Calculated properties

hematophanite (Pb4Fe3O8Cl) (under 3 GPa pressure) was studied in HSE, where its max. atomic spin moment ms equals 4.278 μ_B. In experiments on Pb4Fe3O8Cl (P4/mmm), the ordered moment is 3.94 μB (for Fe, at 10 K, by neutron diffraction, on a powder).
Within PBE0, NdNbO4 (I41/a) is found to have a max. atomic spin moment ms of 2.826 μ_B.
Within GGA-PBEsol, KMnBiCl6 (potassium manganese bismuth chloride) (P312) (antiferromagnetic order between adjacent (10-10) planes) is found to have a max. atomic spin moment ms of 4.406 μ_B and a ΔE vs. FM start of -1.64 meV per Mn atom.
Eu5W2B6 (europium tungsten boride) (R-3m) was studied in PBE+U, where its max. atomic spin moment ms equals 6.920 μ_B.
Within TASK, CsCrSb2S7 (C2) (parallel magnetic moments) is found to have a max. atomic spin moment ms of 2.949 μ_B.
CoMnF6 (R-3) was studied in r²SCAN, where its max. atomic spin moment ms equals 2.914 μ_B.
CrSCl (P3m1) (under 6 GPa pressure) was studied in SCAN0, where its max. atomic spin moment ms equals 3.076 μ_B.
RbCrS2O8 (P-3) was studied in TASK, where its max. atomic spin moment ms equals 3.031 μ_B.
Within SOGGA, CrPtF6 (P-1) (spins alternating (001) planes) (remark: doubtful: the run may have ended in a false, metastable or unconverged electronic or spin state) is found to have a max. atomic spin moment ms of 2.565 μ_B.
Within HSE, stannite Cu2CoGeSe4 (remark: not the ground state) is found to have a max. atomic spin moment ms of 2.516 μ_B.
Within mTASK, FeGaI6 (iron gallium iodide) (Cm) (under 0.5 GPa pressure) is found to have a max. atomic spin moment ms of 3.929 μ_B.
Within B3LYP, MnF2 (manganese fluoride) (P4/nbm) is found to have a max. atomic spin moment ms of 4.642 μ_B. In the lab, MnF2 (rutile, P42/mnm) shows an ordered moment of 5 μB (for Mn).
Within LDA, CdCoC4N4Se4 (I-4) is found to have a max. atomic spin moment ms of 2.417 μ_B.
Within HSE, Li2MnSnSe4 (I-4) is found to have a max. atomic spin moment ms of 4.465 μ_B.
Within TASK, PrSCl (P4/nmm) (+3.6% shear strain between [110] and [001]) is found to have a max. atomic spin moment ms of 1.876 μ_B.
KMoBr6 (potassium molybdenum bromide) (R-3m) was studied in r²SCAN, where its max. atomic spin moment ms equals 0.954 μ_B.
CoO (P63mc) was studied in r²SCAN (remark: not the ground state), where its max. atomic spin moment ms equals 2.447 μ_B. Experiment gives CoO (NaCl type, Fm-3m) an ordered moment of 3.8 μB (for Co, extrapolated to 0 K).
Ag2CoSnS4 (silver cobalt tin sulfide) (I-4) ((001) plane strained biaxially by -1%) was studied in r²SCAN, where its max. atomic spin moment ms equals 2.344 μ_B, its E(ε) − E(0) equals 0.740 meV per atom and its average in-plane stress (tensile positive) equals -0.527 GPa.
Within HISS, RbNaRhF6 (P312) is found to have a max. atomic spin moment ms of 0.726 μ_B.
O (P4_2/mnm) (under 4 GPa pressure) was studied in rev-vdW-DF2, where its max. atomic spin moment ms equals 0.811 μ_B.
Within r2SCAN+rVV10, NaLiMnS2 (sodium lithium manganese sulfide) (Cm) is found to have a max. atomic spin moment ms of 4.251 μ_B.
Rb2MnFeC6N6 (Fm-3m) (at the lattice parameters of Cs2MnFeC6N6) was studied in LDA (remark: doubtful: a control may not isolate what it is meant to, or may not be quite as described), where its max. atomic spin moment ms equals 4.518 μ_B.
ordered BaCuCrTe0.5S2.5 (Pm) was studied in HSE, where its max. atomic spin moment ms equals 3.125 μ_B.
Within GGA-PBEsol, the Ti-Ni-Pb compound TiNiPb (F-43m) (at the lattice parameters of TiPtPb) is found to have a max. atomic spin moment ms of 0.000 μ_B, a ν_VRH of 0.228, a vL (polycrystal) of 3.620 km/s, a polycrystalline shear wave velocity of 2.149 km/s and a Debye temperature from elastic constants of 259.2 K.
Cu4CoSn2S7 (C2) was studied in WC (remark: not the ground state), where its max. atomic spin moment ms equals 2.156 μ_B.
Within HSE, MnPtTe (R3m) is found to have a max. atomic spin moment ms of 4.422 μ_B.
Within OFR2, FeGaO4 (iron gallium oxide) (I4_1md) ((001) plane strained biaxially by +1.6%) is found to have a max. atomic spin moment ms of 2.124 μ_B.
Within r²SCAN, alpha-NiMoO4 ((100) plane strained biaxially by +1.6%) is found to have a max. atomic spin moment ms of 1.665 μ_B, an E(ε) − E(0) of 4.272 meV per atom and an average in-plane stress (tensile positive) of 3.471 GPa. Measurements on unstrained NiMoO4 (C2/m) find an ordered moment of 1.45 μB (for Ni, 1.5 K, neutron powder diffraction).
CrTiSiC3 (P3m1) (on the lattice of WTiSiC3) was studied in LAK, where its max. atomic spin moment ms equals 2.373 μ_B.
Mo3VS8 (molybdenum vanadium sulfide) (P-6m2) (biaxially strained by +1.5% in the (0001) plane, cell otherwise fixed) was studied in HSE06+D3(BJ), where its max. atomic spin moment ms equals 1.144 μ_B.
CrAlF6 (chromium aluminum fluoride) (P4/mmm) (parallel magnetic moments) was studied in PBEsol+U, where its max. atomic spin moment ms equals 2.916 μ_B.
Within GGA-PBEsol, RbCuMnTe2 (rubidium copper manganese telluride) (I-4m2) is found to have a max. atomic spin moment ms of 4.057 μ_B.